Computed values

Crystal	Space group	System	Theory	Remark	Result	lab value
Fe1 Ga1 Mg1 O4	#37	-	PBE+U	-	cell length a 8.564 angstrom; cell length b 16.27 angstrom; lattice parameter c 5.427 angstrom	-
Ir1 Ru1 Si4	#166	-	MACE-MPA-0 (machine-learned potential)	without LO-TO splitting	highest phonon wavenumber at q = 0 (without LO–TO splitting) 329 cm⁻¹	-
Ge1 Hf1 Te4	#36	(010)-plane biaxial strain: -0.75%	HSE06@PBE	-	calculated band gap E_g 0.55 eV	unstrained Ge1 Hf1 Te4 (Cmc21): band gap = 0.6 eV (UV-vis-NIR absorption)
Ag3 Hf1	#194	at the lattice parameters of HfPd3	DFT (PBEsol)	-	density of states within about 0.4 eV of the Fermi energy 0.931 states/eV per atom	-